Crystal  Space group  experiment  Method  Result
Na$_3$InS$_3$  #15  -  r2SCAN+rVV10  net spin moment 0.0 μB/atom
C15 Au$_2$Bi  -  volume = 20.87 Å³/atom (diffraction)  r2SCAN+rVV10  atomic volume 21 Å³/atom